Computed values

Mg9AlPd4Cu2 in P1, #1, widely separated impurity pair; PBEsol (remark: doubtful: the reference from which the result counts may be unsound); pair interaction energy E_int (negative values indicate attraction): 0.088 eV
CsNaHgS2 in C2/m; r2SCAN; cell parameter a: 6.611 angstrom; b-axis length: 14.82 angstrom; unit-cell parameter c: 6.269 angstrom
Tl2ZnF4 in I4/mmm, (001) surface, 6.9 Å film; HISS; ionization potential (IP): 7.28 eV
Sb2SSe2 in R3m, Cl substituting for S, 1 in 7; r2SCAN+D3(BJ); calculated largest energy gap near the Fermi level: 0.676 eV; calculated E_gap (HOMO-LUMO): 0.000 eV; vs measured: Sb2SSe2 (alloy, Pnma): band gap 1.25 eV (nanostructure, optical absorption)
TiMoN2 in P63/mmc, #194; AM05; density of states within about 0.4 eV of the Fermi energy: 0.421 states/eV per atom
HfGeO4(100) surface in P-421m, #113, 4.6-Å-thick slab; PBEsol; ionization potential (IP): 7.75 eV
Ca6ZnGa in I4/mmm, (100) surface, 7.8 Å film; r2SCAN; mean NN distance: 3.300 angstrom; slab thickness between the outermost nuclei: 5.458 angstrom; closest atom–atom distance: 3.085 angstrom
TlAlMo2O8(10-10) surface in P-3m1, #164, 4.8-Å-thick slab; HISS (remark: doubtful: it includes the strain energy of another functional's geometry); surface energy γ: 2.06 J m⁻²